DFT results

Compound	Space group	Case	lab value	Method	V/N [Å3/atom]
Na3Cr3GeO8	P2/m	-	-	SevenNet-l3i5 (machine-learned potential)	11.4
CoFePt2	Pmmm, No. 47	-	-	SevenNet-0 (machine-learned potential)	13.5
AlGa6InSb8	F-43m, No. 216	+3% equibiaxial strain in (110)	-	DFT-r2SCAN	31.1
In2GaSb3	I-4m2	-	-	DFT (LDA)	31.7
rock salt BrK	Fm-3m, No. 225	3 GPa	BrK (Fm-3m) at ambient pressure: volume = 35.69 Å³/atom (diffraction)	MACE-MPA-0 (machine-learned potential)	32.3
B2FeNi	Amm2, No. 38	+0.75% [100] uniaxial strain	-	DFT-PBE	8.0
W3Cr5	Cmm2	-	-	DFT-r2SCAN	13.2
AgAu4Pd	P-6m2	-	-	DFT-PBE	17.8